Crystal  Space group  Case  Theory  Remark  Atomic volume [Å³/atom]  expt.
YZrPt  P4/nmm  -  rSCAN  -  24.3  -
MgZn2O3  Imm2  -  rigid-ion Morse (force field)  -  11.8  -
Be2Hg2ZnS5  I-4m2  -2.4% uniaxial strain along [110]  DFT (PBEsol)  -  19.0  -
LaNbS4  I41/a  -  TM  -  24.6  -
BaSrMgWO6  F-43m  at 7.5 GPa  SevenNet-0 (machine-learned potential)  -  12.7  -
Ta2NiAl3  P63/mmc  -  DFT-LDA  -  14.2  -
MgHgO2  R-3m  at 4 GPa  DFT (PBEsol)  -  12.8  -
Y2FeZnC  P4/mmm  +2.4% uniaxial strain along [110]  HSE12s  -  17.9  -
Sr3Ga2Se6  I4/mmm  -  SevenNet-0 (machine-learned potential)  -  27.9  -
Sn2GeSi  Pmm2  at 1 GPa  GFN1-xTB (tight binding)  -  27.2  -
NbMoN  P4/nmm  -  MACE-MPA-0 (machine-learned potential)  -  12.4  -
RbLaIn2Cl6  R3  +0.8% biaxial strain in the (10-10) plane  DFT (PBEsol)  -  35.3  -
CaAlF6  Fm-3m  +0.75% uniaxial strain along [111]  vdW-DF3-opt1  -  16.4  -
Ag2Al2SSe3  C2  -  DFT (r2SCAN)  -  23.7  -
SrCuAgGeSSe3  P1  -  DFT (PBEsol)  -  22.9  -
Mg4SSe3  Pm-3m  -  BLYP  -  21.3  -
B31 NiSi  -  -  GFN1-xTB (tight binding)  doubtful: it relaxed to a cell whose proportions differ from the given one's by over 8%  13.9  volume 12.09 Å³/atom (diffraction)
BaSr3O4  Pm-3m  at 2 GPa  DFT (PBEsol)  -  17.6  -
ScAlN2  R3m  -1% biaxial strain in the (11-20) plane  DFT (PBEsol)  -  12.2  -
LaNi2AsN  Cmcm  -  DFT (r2SCAN)  -  14.6  -
Zr2AlN  R-3m  -  DFT (PBEsol)  -  16.1  -
MgCd2O3  P-3m1  -0.75% biaxial strain in the (0001) plane  N12  -  11.6  -
InAl3P2SbAs  Cm  -  PBE0  -  24.3  -
IrSi2  I4/mcm  -  OFR2  -  14.3  -
HfPdZn2  F-43m  -  DFT (r2SCAN)  -  15.8  -
MnZrF6  R-3  -  PET-OMat-S (machine-learned potential)  -  17.9  -
Pt4Zn  I4/m  -  DFT (PBEsol)  -  14.7  -
Sr2ScNbO6  Fm-3m  -  optB88-vdW  -  13.5  -
Cd2Hg3STe4  Cm  -2.4% uniaxial strain along [010]  DFT-LDA  -  31.5  -
CsLiCdTeSe  C2221  -  LAK  doubtful: the cell isn't fully relaxed  33.1  -
Nb3Rh  Pm-3n  -1% uniaxial strain along [110]  DFT (PBEsol)  -  16.6  unstrained Nb3Rh (Pm-3n): volume 16.73 Å³/atom (diffraction)
BaNiSi2  R3m  -  mBEEF  -  20.6  -